HSE06+D3(BJ) gives C$_{2}$I$_{4}$O$_{2}$Pt$_{2}$ [C2/c] (under biaxial strain of +1.6% in the (010) plane, other dimensions fixed) (remark: doubtful) a mean electron mass of 1.84 m_e. HSE06+D3(BJ) gives CN$_{6}$O [Pnma] (+1.5% (001) biaxial strain) a computed smallest direct gap of 4.910 eV. DFT (r2SCAN) gives Nb$_{4}$VRh$_{5}$ [P4/mmm] (-0.75% (001) biaxial strain) a lattice constant a of 2.810 Å, a lattice constant c of 19.10 Å, a density of 10.32 g/cm³, a mean distance to the nearest neighbour of 2.726 Å, a shortest distance from V to its first shell of neighbours of 2.596 Å and a longest distance from V to its first shell of neighbours of 2.810 Å. DFT (r2SCAN) gives W$_{4}$Fe [I4/m] an energy of formation of 0.2 eV/atom. DD-r2SCANH predicts that orthorhombic KAlO$_{2}$ (under biaxial strain of +1.6% in the (001) plane, other dimensions fixed) has a computed band gap of 7.9 eV. HLE16 gives Mg$_{3}$Al$_{2}$SiO$_{8}$ [Cm] (+0.5% (010) biaxial strain) a hole mass (harmonic mean over directions) of 3.618 m_e. r2SCAN+rVV10 gives WPtNi$_{2}$Al$_{4}$ [R3m] (ε_[11-20] = +1.5%, uniaxial) a density of states within about 0.2 eV of the Fermi level of 0.521 states/eV per atom, an energy relative to the unstrained cell of 1.541 meV/atom and a uniaxial stress, positive in tension of 2.514 GPa. PBEsol+DMFT predicts that In$_{2}$FeCo$_{9}$N$_{3}$ [P-3m1] has a largest lasting moment of a d shell in the paramagnet of 2.934 μB and a largest instantaneous moment of a d shell of 3.047 μB. DFT-PBEsol gives PtAuAg10 [Cm] (+0.8% uniaxial strain along [010]) a density of states within about 0.4 eV of the Fermi level of 0.295 states/eV per atom, an energy relative to the unstrained cell of 0.565 meV/atom and a uniaxial stress, positive in tension of 1.236 GPa. DFT-PBEsol gives B2 TiRu [Pm-3m] (-1.5% uniaxial strain along [111]) a volume of 14 Å³/atom. In the lab, unstrained TiRu (Pm-3m) shows a volume of 14.42 Å³/atom (diffraction). r2SCAN+rVV10 predicts that Hf$_{6}$NiBi$_{2}$ [P-62m] has a volume of 21 Å³/atom. rVV10 gives C$_{6}$H$_{14}$P$_{4}$O$_{4}$Te$_{2}$ [P-1] a lattice constant a of 5.925 Å, a lattice constant b of 7.607 Å, a lattice constant c of 10.07 Å, a density of 2.146 g/cm³, a mean distance to the nearest neighbour of 1.370 Å and a shortest distance from Te to its first shell of neighbours of 2.050 Å.